HSE06 predicts that RbPbI<sub>2</sub>Br [Pmmm] (at 2 GPa) has a calculated bandgap of 2.1 eV.
GW (G0W0@PBE) predicts that h-magnesium monoxide [P6<sub>3</sub>/mmc] has a calculated bandgap of 5.5 eV. Experimentally, MgO (rock-salt, Fm-3m) has a band gap of 7.8 eV (approximate).
PBEsol gives MgCoTi₄O₈ [F-43m, #216] a calculated bandgap of 0.0 eV.
rev-vdW-DF2 predicts that geikielite (magnesium titanium trioxide) [R-3] has a calculated bandgap of 3.6 eV. As measured, it has a band gap of 3.7 eV (geikielite).
PBE+D3(BJ) predicts that K2PbSnO3 [C2] (+1% biaxial strain in the (001) plane) has a calculated bandgap of 1.2 eV.
HSE06@PBE predicts that orthorhombic zinc germanium dinitride [Pna2<sub>1</sub>] (+2% biaxial strain in the (001) plane, other dimensions held) has a calculated bandgap of 2.7 eV. In the lab, unstrained ZnGeN2 (orthorhombic, Pna21) shows a band gap of 3.3 eV (direct).
PBE gives germanium(II) fluoride [Pnma] a calculated bandgap of 4.1 eV.
rev-vdW-DF2 predicts that ScBN2 [Pmmn] (on the lattice of AlBN2) has a calculated bandgap of 0.3 eV.
HSE06@PBE gives pyrochlore bismuth tin oxide (at 3 GPa) a calculated bandgap of 3.8 eV. In the lab, Bi2Sn2O7 (phase not stated) at ambient pressure shows an optical gap of 2.79 eV (powder, direct-transition Tauc plot, UV-vis diffuse reflectance).
LDA (VWN) gives lanthanum copper oxysulfide [P4/nmm] a calculated bandgap of 1.6 eV. When it is measured, the band gap is 3.1 eV.
revTPSS gives TiTaWMo [Cmm2] a calculated bandgap of 0.0 eV.
BLYP gives Nb2MoVO8 [Pm] (+2% uniaxial strain along [100], other dimensions held) a calculated bandgap of 0.0 eV.
RPBE gives K<sub>2</sub>TaNbO<sub>6</sub> [R3m] a calculated bandgap of 2.4 eV. In experiments on KTa0.5Nb0.5O3 (alloy), the band gap is 3.6 eV.
GW (G0W0@PBE) predicts that sodium tetrahydroaluminate [I4<sub>1</sub>/a] (-4.5% biaxial strain in the (001) plane, other dimensions held) has a calculated bandgap of 6.8 eV.
LDA gives orthorhombic FeSe [Cmme] (+0.75% biaxial strain in the (001) plane) a calculated bandgap of 0.0 eV.
LDA gives WMoSe<sub>2</sub>Te<sub>2</sub> [P-6m2] a calculated bandgap of 0.5 eV.